First-principles data

[GW (G₀W₀@PBE)] zinc-blende cadmium(II) telluride (space group F-43m, #216), +1% biaxial strain in the (110) plane, other dimensions held: computed smallest direct gap = 1.350 eV; vs measured: unstrained CdTe (zincblende, F-43m): band gap = 1.56 eV (300 K)
[PBEsol0] Al3As2Sb (space group P3m1): computed smallest direct gap = 1.893 eV
[PBE0@PBE] PbGeO2 (space group Cm, #8), at 4 GPa: computed smallest direct gap = 2.663 eV
[HSE06@PBE] LaYAl2O6 (space group P4/mmm), at 5 GPa: computed smallest direct gap = 5.337 eV
[GGA-PBE] GeSnO3 (space group Amm2, #38): computed smallest direct gap = 2.124 eV
[r²SCAN] beta-quartz silicon(IV) oxide, -2% biaxial strain in the (10-10) plane: computed smallest direct gap = 6.571 eV; vs measured: unstrained SiO2 (P42/mnm): optical gap = 8.75 eV (single crystal, 290 K, optical absorption threshold)
[HSE06@PBE] Na2AuP (space group Cmcm): computed smallest direct gap = 0.812 eV
[GGA-PBEsol] TaVMoO8 (space group Cm, #8), +2% uniaxial strain along [001], other dimensions held: computed smallest direct gap = 1.515 eV
[PW91] CdZnSSe (space group R3m): computed smallest direct gap = 1.163 eV; vs measured: Cd0.5Zn0.5S0.5Se0.5 (wurtzite, P63mc): band gap = 2.43 eV (film, 300 K, optical transmission)
[r²SCAN] ordered Mg0.5Zn0.5O (space group P-4m2, #115): computed smallest direct gap = 2.417 eV; vs measured: Mg0.5Zn0.5O (alloy, P63mc): band gap = 4.5 eV (film)
[HSE06@PBE] SnSi3 (space group R3m): computed smallest direct gap = 0.815 eV
[r²SCAN] rock-salt SrS (space group Fm-3m), at 3 GPa: computed smallest direct gap = 3.278 eV; vs measured: SrS (NaCl structure, Fm-3m) at ambient pressure: smallest direct gap = 4.83 eV (2 K, at X)